the Hubbard-I limit (on PBEsol, with multiplets scaled to measurement) run on EuAsO4 in I41/a finished: valence-band-to-4f charge-transfer energy = 3.3 eV, lanthanide valence in the Hubbard-I approximation = 3
DFT (r2SCAN) run on NaIr(SO4)2 in C2/m finished: heat of formation = -1.38 eV per atom
r²SCAN+U run on K2NiF5 in P4/mmm finished: V/N = 16.1 Å³ per atom
r²SCAN+rVV10 run on SrCdSb2 in Imm2 finished: V/N = 29.5 Å³ per atom